Computed values

| Formula | Symmetry | Case | Method | Remark | Result | experimental value |
|---|---|---|---|---|---|---|
| Ga₂In₂P₃Sb | Cmm2 | - | GGA-PBEsol | - | volume 24.7 Å³/atom | - |
| Mo₂VHf₂ | R3̄m | - | HSE | - | bulk modulus 161 GPa | - |
| InSiTe₃ | P3̄1m | - | rVV10 | - | volume 32.2 Å³/atom | - |
| ZnPdCa₄ | P4/mmm | - | HSEsol | - | computed band gap 0.00 eV | - |
| GaHgSe₂ | R3̄m | - | vdW-DF-C09 | - | density of states within about 0.2 eV of the Fermi level 0.192 states/eV per atom; mean Fermi velocity 11.92 10⁵ m/s | - |
| AlAg₂Ti | Fm3̄m | - | WC | - | computed band gap 0.00 eV | - |
| Bi₂SnSe₂Te₂ | R3m | +0.8% biaxial strain in the (0001) plane | B3LYP+SOC | doubtful: the k-points may have missed a band edge, or a crossing of bands | computed smallest direct gap 0.441 eV | - |
| Mo₂WO₈ | P3̄m1 | -3% biaxial strain in the (0001) plane | r2SCAN+rVV10 | - | density of states within about 0.4 eV of the Fermi level 0.246 states/eV per atom; energy relative to the unstrained cell 12.69 meV/atom; mean in-plane stress, positive in tension -4.443 GPa | - |
| In5AlN3P3 | P3m1 | +3.6% shear strain between [0001] and [1-100] | HSE12s | - | density of states within about 0.4 eV of the Fermi level 0.038 states/eV per atom; energy relative to the unstrained cell 2.790 meV/atom; shear stress 1.296 GPa | - |
| PtZrGe | F4̄3m | - | TM | - | volume 19.3 Å³/atom | PtZrGe (Pnma): volume = 16.91 Å³/atom (295 K, diffraction) |
| Tl₂Cu₂Se₃S | C2 | at 4 GPa | DFT-LDA | - | lowest optical phonon at the zone centre (negative if imaginary) 41.73 cm⁻¹ | - |
| Cd₂MgF₆ | P3̄1m | on the lattice of MgZn2F6 | r²SCAN | without LO-TO splitting | highest zone-center phonon 614 cm-1 | - |
| CuSi | Immm | at 10 GPa | r²SCAN | - | lattice constant a 2.471 Å; lattice constant b 3.526 Å; lattice constant c 11.84 Å; density 5.897 g/cm³; mean distance to the nearest neighbour 2.357 Å; shortest distance from Cu to its first shell of neighbours 2.378 Å | - |
| WTi₂C₂Si | P3m1 | - | PET-MAD-S 1.6 (machine-learned potential) | without LO-TO splitting | highest zone-center phonon 644 cm-1 | - |
| WScN₃ | P2₁/m | on the lattice of YWN3 | r²SCAN | - | mean distance to the nearest neighbour 1.946 Å; mean distance from the Sc site to its 6 nearest neighbours 2.338 Å | - |
| BaPbF6 | R-3m | on the lattice of BaSnF6 | r²SCAN | - | lowest optical phonon at the zone centre (negative if imaginary) -83.91 cm⁻¹; mean electronic relative permittivity 2.558; long-wavelength refractive index (mean over directions) 1.599; birefringence (extraordinary less ordinary index) 0.061 | - |
| Lu₄SiGe₃O₁₄ | R3̄m | - | GGA-PBEsol | without LO-TO splitting | highest zone-center phonon 779 cm-1 | - |
| Y₃AsTe₂ | P3̄m1 | +0.75% biaxial strain in the (0001) plane | PET-OMat-S (machine-learned potential) | without LO-TO splitting | highest zone-center phonon 198 cm-1 | - |
| ZnO | P3m1 | +2.4% biaxial strain in the (0001) plane | GGA-PBEsol | - | computed smallest direct gap 0.608 eV | unstrained ZnO (P63mc): band gap = 3.37 eV (powder, 10 K, photoluminescence) |
| SnMnTl₂Se₄ | I4̄2m | on the lattice of Tl2MnSnTe4 | r²SCAN | - | magnetic moment 0.00 μB/atom | - |
| Nb₆CN₂ | P3̄1m | - | r²SCAN | - | volume 13.7 Å³/atom | - |
| ZrCu2Ga | Fm-3m | - | PET-OMAD-S (machine-learned potential) | - | volume 14.5 Å³/atom | - |
| GaCuSTe | I2₁2₁2₁ | - | DFT-LDA | - | electron effective mass 0.08 m_e | - |
| ZnZrSc₂ | P4mm | - | GGA-PBEsol | - | bulk modulus 73 GPa | - |
| Cd₂GeSiP₄ | I4̄ | - | DFT-LDA | - | computed band gap 1.21 eV | - |
| Rh2CuAl3 | P3m1 | - | GGA-PBEsol | - | volume 13.9 Å³/atom | - |
| InAsSb₂Se₂Te₄ | Pm | - | SCAN | - | computed band gap 0.00 eV | - |
| calcium chloride (CaCl₂) | Fm3̄m | - | B3PW91 | - | computed smallest direct gap 6.694 eV | CaCl2 (Pnnm): band gap = 10.5 eV (single crystal, XPS and quantum yield) |
| MnNb₂Hf | Immm | - | MACE-MPA-0 (machine-learned potential) | - | bulk modulus 150 GPa | - |
| silicon tetrafluoride (SiF₄) | I4̄3m | at 8 GPa | PET-OMat-S+D3(BJ) (machine-learned potential) | without LO-TO splitting | highest zone-center phonon 955 cm-1 | - |
| In3AlP3Sb | Cm | - | r²SCAN | - | lattice constant a 13.93 Å; lattice constant b 4.205 Å; lattice constant c 7.309 Å; density 4.615 g/cm³; mean distance to the nearest neighbour 2.512 Å; β of the conventional cell 99.91 ° | - |
| full-Heusler SnCo₂Hf | - | - | r²SCAN | without LO-TO splitting | highest zone-center phonon 202 cm-1 | - |